Compound, Space group, System, Theory, Remark, Result, expt.
trigonal MgZn2O3, P3m1, at a pressure of 12 GPa, r²SCAN, -, computed band gap 1.9 eV, "MgZn2O3 (alloy, P63mc): band gap = 3.99 eV (film, optical transmission)"
rhombohedral ordered Cd0.8Hg0.2Te, R3m, -, PW91, -, formation energy -0.4 eV per atom, -
Ba2In2O5, I4/mmm, -, r²SCAN, doubtful: it includes the strain energy of another functional's geometry, formation energy -2.2 eV per atom, -
Fe4Zn13Si4, F-43m, -, GGA-PBE, -, lattice constant a 10.69 Å, -
Janus SnSSe, P3m1, -1.6% biaxial strain in the (0001) plane, HSE06@PBE, -, computed band gap 1.3 eV, "SnSSe (alloy, P-3m1): band gap = 1.59 eV (nanostructure, diffuse reflectance)"
trigonal ordered In0.25Ga0.75S, P3m1, -, r2SCAN+D3(BJ), -, lowest optical phonon at the zone centre (negative if imaginary) 22.33 cm⁻¹, -
orthorhombic RuRhCo2Al4, Pmm2, -, GGA-PBEsol, -, longest distance from Co to its first shell of neighbours 2.927 Å, -
orthorhombic Pd3Cu, Cmmm, (001)-plane biaxial strain: -0.8%, MEAM (force field), -, volume 14 Å³ per atom, -
cubic LuCd3, Fm-3m, at a pressure of 3 GPa, LAK, -, density of states within about 0.2 eV of the Fermi level 0.290 states/eV per atom; mean Fermi velocity 9.461 10⁵ m/s, -
Ba2CdGeO5, Pmm2, at 12 GPa, MACE-MPA-0 (machine-learned potential), -, volume 15 Å³ per atom, -
1T-NbSe2, -, (0001)-plane biaxial strain: -1%, r2SCAN+rVV10, -, "density of states within about 0.2 eV of the Fermi level 0.561 states/eV per atom; mean Fermi velocity 4.855 10⁵ m/s; energy relative to the unstrained cell 2.289 meV/atom; mean in-plane stress, positive in tension -1.536 GPa", -
orthorhombic MgMnSeTe, Pmm2, -, r²SCAN, -, lattice constant a 4.329 Å; lattice constant b 4.359 Å; lattice constant c 6.126 Å; density 4.107 g/cm³; mean distance to the nearest neighbour 2.610 Å, -
Pt2PdSi, Pmc21, -, PET-OMAD-S (machine-learned potential), doubtful: the cell's symmetry or starting geometry may have kept it from a lower structure, lowest optical phonon at the zone centre (negative if imaginary) 34.49 cm⁻¹, -
In3GaN4, P3m1, -1% biaxial strain in the (0001) plane, PET-OMat-S (machine-learned potential), -, "energy relative to the unstrained cell 2.347 meV/atom; mean in-plane stress, positive in tension -2.549 GPa", -
Re3Mn3In2C2, P4mm, -, GGA-PBEsol, not the ground state, volume 13 Å³ per atom, -
PtNi5, C2/m, -, GGA-PBE, -, volume 12 Å³ per atom, -